{"compound": "Ni₃Ga₄", "space_group": "C2/m", "system": "(001) slab, 4.6 Å film", "method": "DFT-PBE", "γ_surf [J/m^2]": 1.00}
{"compound": "HgZnSeTe", "space_group": "R3m", "system": "(112̄0) slab, 8.8 Å film", "method": "PBE+D4", "remark": "doubtful: it includes the strain energy of another functional's geometry", "γ_surf [J/m^2]": 0.24}
{"compound": "LaSc2RuO6", "space_group": "R3", "system": "N substituting for O (3-fold site), 1 in 24", "method": "DFT-PBEsol", "total spin moment per cell [Bohr magnetons]": 5, "largest atomic spin magnetic moment [Bohr magnetons]": 0.825}
{"compound": "InGaAl2PAs3", "space_group": "Amm2", "method": "DFT-PBEsol", "average distance from In to its 4 nearest neighbors [Å]": 2.570}
{"compound": "ZrGe (zirconium monogermanide)", "space_group": "P6₃/mmc", "method": "AM05", "density of states within about 0.2 eV of the Fermi energy [states/eV per atom]": 0.362, "average Fermi velocity [10⁵ m/s]": 4.389}
{"compound": "SiGe", "space_group": "P-6m2", "method": "mBJ", "computed largest spacing between adjacent energy levels near the Fermi level [eV]": 0.971, "computed highest occupied to lowest unoccupied eigenvalue gap [eV]": 0.971, "experimental value": "Si0.5Ge0.5 (alloy, amorphous): optical gap = 1.45 eV (film, hydrogenated a-Si,Ge:H, about 50 at.% Ge, glow discharge, Tauc plot)"}
{"compound": "polar orthorhombic zirconium dioxide", "system": "(010) slab, 5.1 Å film", "method": "MACE-MPA-0 (machine-learned potential)", "γ_surf [J/m^2]": 1.22, "experimental value": "ZrO2 (monoclinic, P21/c): mean surface energy = 2.9 J/m² (surface enthalpy, hydrated surface, averaged over facets, calorimetry on nanoparticles)"}
{"compound": "MgO (magnesium oxide)", "method": "DFT-PBE", "volume [Å3/atom]": 9.6, "experimental value": "volume = 9.35 Å³/atom (300 K, diffraction)"}